Q: What does r2SCAN+rVV10 give for Sc4Ir [P-1]?
A: The DOS within ~0.4 eV of E_F is 1.006 states/eV per atom.

Task: estimate the DFT (LDA) result for Cs2ScInBr6 [R-3] (remark: doubtful).
Answer: m_e* 1.28 mₑ

Experimentally, Zn2SiO4 (R-3) has a volume of 12.42 Å³/atom (diffraction).
Task: estimate the DFT-PBEsol result for Zn2SiO4-III.
Answer: volume per atom 12.4 Å³/atom

Q: What does DFT-PBEsol give for TiAuAl [P-62m]?
A: The calculated density is 9.239 g/cc, the average nearest-neighbor distance is 2.670 angstrom, the lattice constant a is 7.321 angstrom, the cell length c is 3.158 angstrom and the avg. NN distance at the Au site (11 neighbors) is 2.793 angstrom.

Q: What does DFT-PBEsol give for TlMnF6 [R-3]?
A: The Debye temperature derived from elastic moduli is 189.0 K.

Q: What does MACE-MPA-0+D3(BJ) (machine-learned potential) give for CuCl3 [C2/m] (uniaxial [001] strain of -1.2%)?
A: The volume per atom is 21.9 Å³/atom.

Experimentally, EuBi2O4I (P4/mmm) has a volume of 18.52 Å³/atom (diffraction).
Q: What does LDA+U give for EuBi2O4I [P4/mmm]?
A: The volume per atom is 17.9 Å³/atom.

Task: estimate the PET-OMat-S (machine-learned potential) result for CaMg6In2 [P4/mmm].
Answer: G_Hill 13.71 GPa, Young's modulus E in the Hill approximation 36.32 GPa, elastic tensor component C11 40.97 GPa, elastic tensor component C12 31.03 GPa, elastic tensor component C13 27.55 GPa and elastic tensor component C33 58.82 GPa

Q: What does AM05 give for NaSiH [P21/m]?
A: The calculated E_g (direct) is 0.411 eV.

Task: estimate the DFT-PBEsol result for Ta7Pt [I4/mmm] (uniaxial [100] strain of -0.5%) (remark: without LO-TO splitting).
Answer: top zone-centre optical mode 190 cm^-1

Q: What does rVV10 give for ordered Ta0.75Nb0.25CoGe [P-43m] (uniaxial [110] strain of +1%)?
A: The energy relative to the unstrained structure is 1.205 meV/atom and the tension-positive uniaxial stress is 2.422 GPa.

Task: estimate the PET-OMat-S (machine-learned potential) result for Na4SiCN4 [C2/m] (remark: doubtful: the cell isn't fully relaxed).
Answer: formation energy -0.34 eV per atom

Task: estimate the HSE03 result for VCu3 [I4/mmm].
Answer: volume per atom 12.2 Å³/atom

Q: What does vdW-DF3-opt2 give for CdSnGe2O6 [R3] (remark: doubtful: it relaxed to a cell whose proportions differ from the given one's by over 8%)?
A: The m_e* is 0.84 mₑ.

Task: estimate the HSEsol result for Zr2FeGe [P21/m] (remark: doubtful: it relaxed to a cell whose proportions differ from the given one's by over 8%).
Answer: DOS within ~0.2 eV of E_F 0.266 states/eV per atom

Q: What does DFT-PBEsol give for YRu2Zn2C [P4/mmm]?
A: The basal-plane ρλ is 13.37 10⁻¹⁶ Ω m², the bulk resistivity × MFP, c direction is 19.79 10⁻¹⁶ Ω m², the Hill-averaged Poisson ratio is 0.281, the longitudinal wave velocity of the polycrystalline aggregate is 6.029 km s⁻¹, the shear sound speed (polycrystalline) is 3.325 km s⁻¹ and the Debye temperature derived from elastic moduli is 450.5 K.